Simulation summary

Formula, Space group, Case, Functional, Remark, Result, measured
Bi4S3Se3, -, sheet, PBE, -, average nearest-neighbor distance ⟨d_NN⟩ 2.724 Å; height difference Δz between the highest and lowest atoms 5.975 Å; lattice parameter a 4.104 Å; b-axis length 10.31 Å; mean distance between the Bi site and its first-shell neighbors 2.792 Å, -
CdPbTe2, "P-6m2, no. 187", at 4.5 GPa, LDA, -, electronic DOS in a window of about ±0.2 eV centered on the Fermi energy 0.451 states/eV per atom, -
AsIn3P2, "P3m1, no. 156", +0.75% (0001) biaxial strain, SCAN, -, calculated minimum direct energy gap 0.500 eV, -
BaO6SrTiZr, "P42/mmc, no. 131", -, r2SCAN, -, formation energy -3.50 eV/atom, -
ordered GaTe0.75Se0.25, "P3m1, no. 156", +1.5% (0001) biaxial strain, PET-OMAD-S+D3(BJ) (machine-learned potential), -, volume 27.3 Å³/atom, -
ScAl3C3, P63/mmc, -, PBEsol, -, formation energy -0.39 eV/atom, -
O5SnW, "I4mm, no. 107", -, PBE, -, calculated VBM–CBM gap 2.04 eV, -
calcium copper oxychloride, "I4/mmm, no. 139", sheared by +1.2% between the [110] and [001] axes, PBEsol, -, average nearest-neighbor distance ⟨d_NN⟩ 2.305 Å; shortest Ca–neighbor distance in the first coordination shell 2.464 Å; distance from Ca to its farthest first-shell neighbor 2.475 Å, -
Ge2BC2, I4/mmm, -, PBE, -, frequency of the lowest Γ-point optical mode (negative values denote imaginary frequencies) -302.1 cm^-1, -
PdSSe, "P21/c, no. 14", "+1% strain along [001], no Poisson relaxation", optB86b-vdW, -, calculated VBM–CBM gap 0.00 eV, "unstrained PdSSe (alloy, Pbca): band gap 0.65 eV"
BaHfNbO6Sr, "Pmmm, no. 47", -, LDA, doubtful: it includes the strain energy of another functional's geometry, formation energy -3.45 eV/atom, -
MoN2Ti3, "Imm2, no. 44", -2% (100) biaxial strain, MACE-MPA-0 (machine-learned potential), -, volume 12.2 Å³/atom, -
Au3BrCl2IRb, "P4/mmm, no. 123", -, WC, -, electronic DOS in a window of about ±0.2 eV centered on the Fermi energy 0.251 states/eV per atom, -
Fe6Pr3Zn2, "Im-3m, no. 229", -, PBE, -, lattice parameter a 9.160 Å, -
HfO4Sn, "P21212, no. 18", -, PBEsol, "doubtful: the cells may differ in a second way, such as a distortion that only some of them made, so their differences needn't come from the stated change", volume 12.0 Å³/atom, -
rock-salt SrTe, Fm-3m, -3.6% biaxial strain in the (111) plane, GW (G0W0 from PBE), -, calculated VBM–CBM gap 2.43 eV, unstrained SrTe (Fm-3m): smallest direct gap 3.6 eV (optical spectroscopy)
NaS2Yb, "R-3m, no. 166", +2% [0001] uniaxial strain, r2SCAN, -, lattice parameter a 3.880 Å; unit-cell parameter c 20.16 Å; theoretical density 4.930 g cm⁻³; average nearest-neighbor distance ⟨d_NN⟩ 2.750 Å; shortest Na–neighbor distance in the first coordination shell 2.913 Å; distance from Na to its farthest first-shell neighbor 2.913 Å, unstrained NaS2Yb (R-3m): a = 3.904 Å (tabulated as the in-plane octahedron edge)
Bi2CaMg2, "P-3m1, no. 164", +3% [0001] uniaxial strain, PET-MAD-S 1.6 (machine-learned potential), -, E_strain 4.708 meV atom⁻¹; σ_uniaxial (tensile > 0) 1.645 GPa, -
ordered Hf0.25Zr0.75O2, "P-4m2, no. 115", -3% (001) biaxial strain, PBE, -, volume 11.0 Å³/atom, -
rutile GeO2, P42/mnm, -, rigid-ion Morse (force field), -, K_0 281 GPa, "bulk modulus 265 GPa (rutile type, K' fixed at 4, high-pressure X-ray diffraction)"
Ni4Mn3Al, Im-3m, -, PBEsol, -, formation energy -0.13 eV/atom, -
ordered Ga0.5Al0.5N, "P3m1, no. 156", -2.4% (11-20) biaxial strain, GW (G0W0 from PBE), -, calculated VBM–CBM gap 4.09 eV, -
AlAsGaN, "I212121, no. 24", -, PBEsol, -, conduction-band effective mass 0.14 m₀, -
molybdenum disulfide, -, "2D sheet, biaxial strain ε_∥ = +4.5%", REBO (force field), without LO-TO splitting, ω_max(Γ) 487 cm^-1, -